* Ba5In4S7Te4 in Imm2: r²SCAN+D3(BJ) theoretical minimum vertical band gap 1.728 eV; vs experiment: band gap = 2.13 eV (optical absorption edge)
* InSb3Se2Te4, nanosheet, at the lattice parameters of BiSb3Se2Te4: HSE06 hybrid DFT theoretical minimum vertical band gap 1.388 eV
* LaAsTe in Pnma, +3.6% biaxial strain in the (001) plane, other dimensions held: LAK theoretical minimum vertical band gap 0.212 eV
* SiGe in R-3m: HSE06 hybrid DFT theoretical minimum vertical band gap 1.061 eV
* SnSi2O6 in C222, no. 21: HSE06@PBE theoretical minimum vertical band gap 4.987 eV
* ZrSnS4, nanosheet: HSE06@PBE theoretical minimum vertical band gap 1.888 eV
* cubic BaTiO3: PBE0 theoretical minimum vertical band gap 4.021 eV; vs experiment: band gap = 3.41 eV (thermal gap from high-temperature equilibrium conductivity (above 600 C), conductivity minimum vs PO2)
* tetragonal SrTiO3 in I4/mcm, no. 140: DFT (PBEsol) theoretical minimum vertical band gap 1.827 eV; vs experiment: band gap = 3.26 eV (perovskite, single crystal, 3 K, optical absorption)
* Si3Ge5 in P-43m, no. 215: HSE06 hybrid DFT theoretical minimum vertical band gap 1.110 eV
* ScSi2VO8 in I-4m2, no. 119: DFT-LDA theoretical minimum vertical band gap 1.175 eV
* GaAl2Sb3 in I-4m2, no. 119: HSE06@PBE theoretical minimum vertical band gap 1.314 eV
* SiP, nanosheet: PBE0@PBE theoretical minimum vertical band gap 3.212 eV